Within PBE, Li4Sc5Pd4 (I4/mmm, tetragonal) is found to have a crystallographic density Dx of 4.50 g/cm3, an energy above the lowest-energy combination of other phases of 43 meV per atom, a cohesion energy of 3.74 eV per atom and a N(EF) of 0.74 per eV per atom.

Within HSE06, CsLaS2 (P6_3/mmc, hexagonal) is found to have a computed smallest direct band-gap energy Eg,dir of 3.73 eV.

MgCd2ZnPo4 (I-42m, tetragonal) was studied in r2SCAN+rVV10, where its cell volume per atom equals 36 Å^3/atom.

Fe2GaIrO6 (R3) was studied in r2SCAN, where its maximum magnetic moment on an individual atom equals 3.77 Bohr magnetons, its μ_0M_s equals 0.00 T and its energy gain of the FM state over the most stable alternative spin configuration equals -162 meV per magnetic atom.

Within r2SCAN, LiFeSi2O6 pyroxene (C2/c, monoclinic) is found to have a magnetization M of 0.0 μ_B/atom.

Within PBE, NbVS2 (P-3m1, trigonal) is found to have a crystallographic density Dx of 5.90 g/cm3, an energy above the lowest-energy combination of other phases of 99 meV per atom, a cohesion energy of 5.55 eV per atom and a N(EF) of 0.78 per eV per atom.

Y4Pt3 (I-43d, cubic) was studied in PBE, where its magnetization M equals 0.0 μ_B/atom.

Within PBE, Nb3Ni5Sb5 (I-4m2, tetragonal) is found to have a magnetization M of 0.0 μ_B/atom.

Within PBE, RbYTe2 (P6_3/mmc, hexagonal) is found to have a magnetization M of 0.0 μ_B/atom.

Within r2SCAN+rVV10, BaPbF6 (R-3, rhombohedral) is found to have a modulus of rigidity of 27 GPa and an E of 68 GPa.

BaFe2O4 (Ama2) was studied in PBE+U, where its maximum magnetic moment on an individual atom equals 3.55 Bohr magnetons, its μ_0M_s equals 0.00 T and its energy gain of the FM state over the most stable alternative spin configuration equals -377 meV per magnetic atom. Measurements on BaFe2O4 (gamma, stuffed tridymite, orthorhombic Cmc2_1, Cmc21) find an ordered moment of 3.74 μB (for Fe, 300 K, neutron powder diffraction).

Within r2SCAN+rVV10, VRe2O8 (P-3m1, trigonal) is found to have a cell volume per atom of 15 Å^3/atom.

Lu2CuSe3Cl (P3m1) was studied in HSE06, where its computed bandgap energy equals 1.3 eV.

Within r2SCAN+rVV10, CsCuHg2Se3 (Ama2) is found to have a crystallographic density Dx of 6.98 g/cm3, an energy above the lowest-energy combination of other phases of 29 meV per atom, a cohesion energy of 2.60 eV per atom and a N(EF) of 0.02 per eV per atom.

Within r2SCAN+rVV10, AgTcCl6 (C2, monoclinic) is found to have a cell volume per atom of 22 Å^3/atom.

Within r2SCAN, CsMn2As2 (I4/mmm, tetragonal) is found to have a heat of formation of -0.6 eV per atom.

nadorite (PbSbO2Cl) was studied in HSE06, where its Heyd–Scuseria–Ernzerhof (HSE06) bulk modulus B equals 52 GPa, its HSE06 shear modulus G equals 25 GPa and its HSE06 Young's modulus equals 65 GPa.

Within r2SCAN+rVV10, Mg3MnO4 (Pmn2_1, orthorhombic) is found to have a magnetization M of 0.0 μ_B/atom.

Within r2SCAN, EuBi(BO3)2 (R-3, rhombohedral) (remark: the magnetic order is undecided) is found to have a magnetization M of 0.6 μ_B/atom.

SnBr2 (C2/c, monoclinic) was studied in r2SCAN, where its heat of formation equals -0.8 eV per atom. In experiments on SnBr2 (Pnma), the formation enthalpy is -63.6 kcal/mol, or -0.919 eV/atom (single crystal, 298 K).

Within r2SCAN, MoFeP (Pnma) is found to have a bulk modulus K of 284 GPa.

Within r2SCAN+rVV10, Li2PoBr6 (P-31m) is found to have a cell volume per atom of 28 Å^3/atom.

Within r2SCAN, Cs2PdI6 (Fm-3m, cubic) is found to have a cell volume per atom of 42 Å^3/atom.

InS (R-3m, rhombohedral) was studied in r2SCAN+rVV10, where its modulus of rigidity equals 22.9 GPa and its E equals 60.4 GPa.